Simulation summary

SG4 gives K1 Mg1 O4 P1 (P2$_{1}$/c) a volume of 14.9 Å³ per atom.
PET-OMat-S (machine-learned potential) gives ScP (P63/mmc) a volume of 19.4 Å³ per atom. When ScP (Fm-3m) is measured, the volume is 18.74 Å³/atom (diffraction).
PBEsol gives Zn$_{2}$CuGaSe$_{4}$ (zinc copper gallium selenide) (Amm2) a volume of 22.1 Å³ per atom.
optPBE-vdW gives NaScS$_{2}$ (sodium scandium sulfide) (R$\bar{3}$m) (-3% uniaxial strain along [11-20]) a volume of 20.0 Å³ per atom.
r2SCAN+D3(BJ) gives P1 Si1 (R3m) a volume of 20.3 Å³ per atom. In experiments on P1 Si1 (Cmc21), the volume is 20.64 Å³/atom (293 K, diffraction).
PBEsol gives As2 C1 Sc4 (I4/mmm) a volume of 18.2 Å³ per atom.
r2SCAN predicts that Hf7AlC2N2 (Pmm2) has a volume of 15.2 Å³ per atom.
HISS gives ZrTaNb6 (Amm2) a volume of 18.6 Å³ per atom.
r2SCAN gives Cu$_{2}$InGa$_{4}$ intermetallic (C2/m) (+1.5% biaxial strain in the (100) plane) a volume of 17.5 Å³ per atom.
PBEsol predicts that LaGaSe$_{2}$ (lanthanum gallium selenide) (Cm) has a volume of 23.9 Å³ per atom.
MACE-MPA-0 (machine-learned potential) gives MgLuCu$_{2}$ intermetallic (Fm$\bar{3}$m) a volume of 17.8 Å³ per atom.
PET-MAD-S 1.6+D3(BJ) (machine-learned potential) predicts that As2 Br2 Mo1 W1 (P3m1) (+2% biaxial strain in the (0001) plane) has a volume of 21.2 Å³ per atom.
r2SCAN-L gives Hf$_{3}$Pd$_{2}$Al$_{3}$ intermetallic (P$\bar{6}$2m) a volume of 18.2 Å³ per atom.
r2SCAN predicts that Hf$_{5}$In$_{3}$ intermetallic (Cmmm) has a volume of 21.6 Å³ per atom.
r2SCAN predicts that K$_{3}$FeO$_{4}$ (potassium iron oxide) (I4/mmm) has a volume of 17.4 Å³ per atom. Experiment gives K3FeO4 (Pnma) a volume of 17.15 Å³/atom (diffraction).
r2SCAN+D3(BJ) gives Hg2 O4 S1 (P2/c) (+2.4% biaxial strain in the (001) plane) a volume of 16.9 Å³ per atom. As measured, unstrained Hg2 O4 S1 (P2/c) has a volume of 16.59 Å³/atom (295 K, diffraction).